First-principles data

With DFT (PBEsol), we obtain for vanadium dioxide (I41/a, No. 88) (on the lattice of NbO2) a net spin moment of 0.33 μB/atom.
Calculations on ZnCdSe2 (P63mc, No. 186) (+3% biaxial strain in the (0001) plane, other dimensions held) with DFT (PBEsol) yield an orientationally averaged effective hole mass (harmonic average) of 0.170 mₑ, a strain energy Es of 15.60 meV per atom and a mean in-plane normal stress in the tension-positive convention of 3.315 GPa.
Calculations on In2SeS (R3m, No. 160) (at 4 GPa) with PBE+D3(BJ) (remark: without LO-TO splitting) yield an ω_max(Γ) of 282 1/cm.
With WC, we obtain for NbSbBr (P3m1, No. 156) (+1% biaxial strain in the (0001) plane) a density of states within about 0.2 eV of the Fermi energy of 0.765 states/eV per atom and an average electron speed at the Fermi level of 3.291 10⁵ m/s.
Calculations on ZnMgSe2 (P63mc, No. 186) (+2.4% biaxial strain in the (0001) plane) with DFT (PBE) (remark: without LO-TO splitting) yield an ω_max(Γ) of 303 1/cm.
Calculations on GaCoCr2 (Fm-3m, No. 225) (at 6 GPa) with RPBE yield an atomic volume of 12.7 Å^3/atom.
Calculations on FeCuBaYO5 (P4mm, No. 99) (+1.2% biaxial strain in the (001) plane) with DFT (PBEsol) yield an atomic volume of 12.6 Å^3/atom.
With DFT (PBEsol), we obtain for Ta2Nb (P-3m1, No. 164) an atomic volume of 18.2 Å^3/atom.
When CoPr2BaS5 (I4/mcm) is measured, a = 7.847, c = 13.579 Å (diffraction). With DFT (PBE), we obtain for CoPr2BaS5 (I4/mcm, No. 140) a cell length a of 7.915 Å and a cell length c of 13.51 Å.
Calculations on ZrNbN2 (P4/mmm) (-3.6% biaxial strain in the (110) plane) with DFT (PBE) (remark: without LO-TO splitting) yield an ω_max(Γ) of 625 1/cm.
Calculations on ZrTiC2 (P4/mmm, No. 123) (on the lattice of TiTaC2) with revPBE yield a density of states within about 0.2 eV of the Fermi energy of 0.151 states/eV per atom, an average electron speed at the Fermi level of 4.914 10⁵ m/s, a G_Hill of 202.1 GPa, a Young's modulus (Voigt–Reuss–Hill average) of 499.1 GPa, a stiffness matrix element C11 of 570.6 GPa and a stiffness matrix element C12 of 228.5 GPa.
Calculations on Ni3PdGe4 (Pm, No. 6) with DFT (PBEsol) yield a minimum distance from Pd to its nearest neighbors of 2.421 Å and a maximum first-shell bond length around palladium of 2.831 Å.
Calculations on AlGaYN3 (Cm, No. 8) (-1.5% uniaxial strain along [100]) with DFT (PBEsol) yield an orientationally averaged effective hole mass (harmonic average) of 1.193 mₑ.
Calculations on Ti2SnCGe2 (P3m1, No. 156) with PET-MAD-S 1.6 (machine-learned potential) (remark: doubtful: it includes the strain energy of another functional's geometry) yield an E_f of 0.22 eV/atom.
Calculations on ScGe2TaS6 (Fm-3m, No. 225) with PET-OMAD-S (machine-learned potential) (remark: without LO-TO splitting) yield an ω_max(Γ) of 499 1/cm.
Calculations on RuCo3 (C2/m) with PET-OMat-S (machine-learned potential) yield a lowest zone-centre optic mode frequency (negative when imaginary) of 114.7 1/cm.
With WC, we obtain for GeSi4 (Cm, No. 8) (remark: doubtful: it includes the strain energy of another functional's geometry) an E_f of 0.01 eV/atom.
Calculations on simple cubic antimony with LDA+SOC (remark: doubtful) yield a density of states within about 0.2 eV of the Fermi energy of 0.485 states/eV per atom and an average electron speed at the Fermi level of 15.61 10⁵ m/s.
Calculations on MnCoPtPd (Pmm2) (-1% uniaxial strain along [100]) with DFT (PBEsol) yield a density of states within about 0.4 eV of the Fermi energy of 1.033 states/eV per atom and a maximum site-projected spin moment of 3.546 Bohr magnetons.
Calculations on niobium phosphide (P63/mmc, No. 194) (started as NiAs type) with DFT (PBE) yield an E_f of -0.99 eV/atom.
Calculations on Cs2Pb2Cl3Br3 (Pmmm) (+2.4% uniaxial strain along [010], other dimensions held) with DFT-LDA yield an orientationally averaged effective hole mass (harmonic average) of 0.161 mₑ.
Calculations on Al5InSb6 (P31m) (+1% biaxial strain in the (0001) plane) with DFT-LDA yield a cell length a of 7.621 Å, a cell length c of 7.143 Å, a density of 4.531 g/cm^3, a nearest-neighbor distance averaged over all atoms of 2.672 Å, a minimum distance from Sb to its nearest neighbors of 2.653 Å and a maximum first-shell bond length around antimony of 2.799 Å.
With DFT (PBEsol), we obtain for Cd6S5Se (P3m1, No. 156) a stiffness matrix element C13 of 43.26 GPa, a stiffness matrix element C33 of 93.95 GPa, a stiffness matrix element C44 of 14.62 GPa, a VRH Poisson's ratio of 0.369, a vL (polycrystal) of 4.078 km s⁻¹ and a transverse acoustic velocity vT in polycrystalline form of 1.860 km s⁻¹.
Calculations on PdNi (Pm-3m, No. 221) with DFT (PBEsol) (remark: doubtful) yield a spin polarization near the Fermi level of -61.74 %.